Computed values

We ran HSEsol on a (110) slab of chalcopyrite CuGaS₂ (7.5 Å film) and found that its conduction band minimum below the vacuum level is 3.58 eV.
When a (100) slab of ordered SnS₀.₅Se₀.₅ (Pmn2₁, No. 31) (4.1 Å film) is calculated with LDA, the valence band maximum below the vacuum level is 5.03 eV.
We ran PBE on ordered Hf₀.₂₅Zr₀.₇₅O₂ (P4̄m2, No. 115) and found that its a-axis length is 3.611 angstrom and its c-axis lattice parameter is 10.54 angstrom.
We ran PBEsol on L12 Fe₃Ni (remark: doubtful) and found that its net spin moment is 1.88 μB per atom.
We ran AM05 on a neutral Ti-on-Hf antisite defect (Ti_{Hf}) in HfTi₂ (P3̄m1, No. 164) (24-atom cell) (remark: doubtful: the average over energy may be far from the value at the Fermi level itself, and can even change the other way) and found that its DOS within ~0.4 eV of EF is 1.186 states/eV per atom.
When a sheet of Bi₂Te₃ (R3̄m, No. 166) (3 layers) is calculated with r2SCAN+D4, the valence band maximum below the vacuum level is 5.01 eV. Experimentally, Bi2Te3 (R-3m) has an ionisation energy of 5.3 eV (photoemission threshold).
We ran PBE on NbN (I41md) and found that its calculated minimum direct band gap is 0.668 eV.
When the (110) surface of TaP (I41md) (4.7 Å film) is calculated with LAK, the calculated energy gap is 0.00 eV. Experiment gives bulk TaP (I41md) a band gap of 0 eV (metallic, no gap).
We ran LDA on a (112̄0) slab of WMo₂C₃ (P6̄m2, No. 187) (8.6 Å film) and found that its E_surf is 4.08 J/m^2.
We ran PBEsol on a (110) slab of zinc-blende BP (F4̄3m, No. 216) (9.6 Å film) and found that its valence band maximum below the vacuum level is 5.56 eV.
When a (100) slab of TiSi2-type TiGe₂ (4.9 Å film) is calculated with LDA, the average distance from each atom to its closest neighbor is 2.394 angstrom, the film thickness (nucleus to nucleus) is 2.963 angstrom and the shortest interatomic distance is 2.325 angstrom.
We ran PET-OMAD-S (machine-learned potential) on LaYTe6 (Amm2) (remark: doubtful: it includes the strain energy of another functional's geometry) and found that its E_f is -0.94 eV atom⁻¹.
When NiRh₃Cu₂Al₂ (Fmm2, No. 42) is calculated with PBEsol, the DOS within ~0.4 eV of EF is 0.814 states/eV per atom and the alloy formation enthalpy from the Pmm2 parent compounds Ni₂CuAl and Rh₂CuAl is 16.11 meV per atom.
When a (111) slab of diamond-cubic Ge (16.4 Å film, hydrogen-capped) is calculated with PBEsol, the conduction band minimum below the vacuum level is 4.08 eV.
When the (10-10) surface of 2H-SiC (P63mc) (21.4 Å film, hydrogen-capped) is calculated with LDA, the valence band maximum below the vacuum level is 5.07 eV.
When ordered In₀.₆Ga₀.₄As (Cm, No. 8) is calculated with HSEsol, the calculated maximum gap around the Fermi energy is 0.517 eV and the calculated electronic gap between occupied and empty levels is 0.517 eV.